Calculated properties

Q: What does optB88-vdW give for Cu3NbS4 in I-42m (remark: doubtful: it includes the strain energy of another functional's geometry)?
A: The formation energy per atom is -0.64 eV/atom.

Q: What does GGA-PBEsol give for TaZrC2 in I4_1/amd?
A: The formation energy per atom is -0.84 eV/atom.

Task: estimate the GGA-PBEsol result for TaRuN in P4/nmm.
Answer: formation energy per atom -0.69 eV/atom

Task: estimate the r²SCAN result for Heusler ZrCu2Al in Fm-3m.
Answer: formation energy per atom -0.39 eV/atom

Q: What does r²SCAN give for RhAgCu2 in P4/mmm?
A: The formation energy per atom is 0.11 eV/atom.

Task: estimate the GGA-PBEsol result for Zr3NbN4 in Cmmm.
Answer: formation energy per atom -1.74 eV/atom

Task: estimate the r²SCAN result for D022 VAl3 in I4/mmm.
Answer: formation energy per atom -0.34 eV/atom
In the lab, VAl3 (I4/mmm) shows a formation enthalpy of -111 kJ/mol (at 298 K, by calorimetry).

Q: What does PET-OMAD-S (machine-learned potential) give for TiWRhCu in P4mm?
A: The formation energy per atom is -0.17 eV/atom.